Computed values

[DFT (PBE)] B5N2As3 (Imm2), at 8 GPa: computed bandgap = 0.00 eV
[SevenNet-0 (machine-learned potential)] KScHf2O6 (I-42m): V/N = 12.8 Å3/atom
[DFT (PBEsol)] Nb2CN (P3m1, trigonal) (remark: doubtful): Fermi velocity averaged over the Fermi surface = 3.347 10⁵ m/s
[r2SCAN meta-GGA] cubic spinel NiCo2O4: DOS within ~0.4 eV of E_F = 0.420 states/eV per atom, near-E_F spin polarization = -99.23 %, maximum local spin moment = 1.551 μB
[PET-MAD-S 1.6 (machine-learned potential)] SrTaNb2C6 (Cm), -2.4% biaxial strain in the (010) plane: strain energy E_s = 11.69 meV/atom, direction-averaged in-plane stress σ_ip (positive for tension) = -6.498 GPa
[DFT (PBE)] Mo2CoAl (F-43m, cubic), using the Cr2CoAl cell parameters: average nearest-neighbor distance = 2.481 angstrom, mean Mo-site bond distance (CN = 8) = 2.481 angstrom
[DFT (PBEsol)] Sr2SnZrO6 (Pmm2, orthorhombic), at a pressure of 4 GPa: unit-cell parameter a = 4.075 angstrom, unit cell dimension b = 8.093 angstrom, unit-cell parameter c = 4.081 angstrom, crystal density = 5.936 g/cc, average nearest-neighbor distance = 2.176 angstrom, minimum first-shell distance around Sn = 2.002 angstrom
[PBE+D3(BJ)] WMoSe2Te2 (P3m1, trigonal): computed E_g^dir = 1.188 eV
[optB88-vdW] ordered Ga0.5Al0.5Sb (P-4m2, tetragonal): hole effective mass m_h* harmonically averaged over directions = 0.060 m0, VRH shear modulus G = 29.18 GPa, Hill Young's modulus E_H = 72.36 GPa, c11 = 90.15 GPa, c12 = 16.63 GPa
[DFT (PBEsol)] ordered HgS0.5Se0.5 (P3m1, trigonal) (remark: doubtful): c44 = 12.10 GPa, Poisson's ratio (Voigt–Reuss–Hill average) = 0.382, v_L (polycrystal) = 3.067 km/s, polycrystalline transverse sound velocity = 1.342 km/s, Debye temperature derived from elastic moduli = 149.9 K
[DFT (PBE)] HfTa2TiSi4 (Pmmm), at 5 GPa: DOS within ~0.2 eV of E_F = 0.452 states/eV per atom
[DFT (PBEsol)] NiCuIn4 (I422, tetragonal), using the AgCuIn4 cell parameters (remark: doubtful: the k-mesh, or the interpolation on it, may be too coarse): DOS within ~0.2 eV of E_F = 0.550 states/eV per atom
[rigid-ion Morse (force field)] TiSiO4 (Cmmm, orthorhombic) (remark: without LO-TO splitting): highest-frequency Γ mode without LO–TO splitting = 953 cm^-1
[MEAM (force field)] CSi3 (R3m), +1.2% biaxial strain in the (0001) plane: strain energy E_s = 3.272 meV/atom, direction-averaged in-plane stress σ_ip (positive for tension) = 2.815 GPa
[DFT (PBE)] HfSeTe (C2/m, monoclinic): DOS(E_F) = 0.136 states/eV per atom
[DFT (PBEsol)] Ta4Ru2C3N3 (P-62m, hexagonal), biaxial ε_∥ = -1.5%, (10-10) plane: strain energy E_s = 10.84 meV/atom, direction-averaged in-plane stress σ_ip (positive for tension) = -11.12 GPa
[DFT (PBE)] ZrRuC (P-62m), -1.2% biaxial strain in the (11-20) plane: unit-cell parameter a = 6.289 angstrom, unit-cell parameter c = 3.267 angstrom, crystal density = 8.997 g/cc, average nearest-neighbor distance = 2.362 angstrom, minimum first-shell distance around C = 2.210 angstrom, maximum first-shell bond length around carbon = 2.524 angstrom
[DFT (PBEsol)] Hf3N4 (Fd-3m, cubic) (remark: doubtful): compression modulus = 234 GPa [observed: Hf3N4 (I-43d): bulk modulus 227 GPa (powder, compression measurements)]
[DFT (PBE)] ScAl3O6 (Cm, monoclinic), biaxial ε_∥ = -0.5%, (100) plane: unit-cell parameter a = 10.96 angstrom, unit cell dimension b = 2.945 angstrom, unit-cell parameter c = 6.353 angstrom, crystal density = 3.733 g/cc, average nearest-neighbor distance = 1.875 angstrom, minimum first-shell distance around Al = 1.774 angstrom
[r2SCAN+D3(BJ)] wurtzite MgSe: formation energy from the elements = -1.47 eV/atom [observed: MgSe (phase not stated): formation enthalpy -65.2 kcal/mol, or -1.41 eV/atom (298 K)]
[DFT (PBE)] TaMoS4, free-standing 2D crystal: workfunction = 5.94 eV
[DFT-LDA] AlCu2InO4 (P-3m1, trigonal), biaxial ε_∥ = -2.4%, (0001) plane: computed E_g^dir = 1.290 eV
[DFT (PBE)] Sr2CaTa3O9 (Cmmm, orthorhombic): DOS within ~0.4 eV of E_F = 0.221 states/eV per atom
[PET-MAD-S 1.6 (machine-learned potential)] ordered Sc0.8In0.2N (Immm, orthorhombic), uniaxial [001] strain of +2.4%, laterally clamped: strain energy E_s = 7.796 meV/atom, uniaxial stress σ (positive in tension) = 8.752 GPa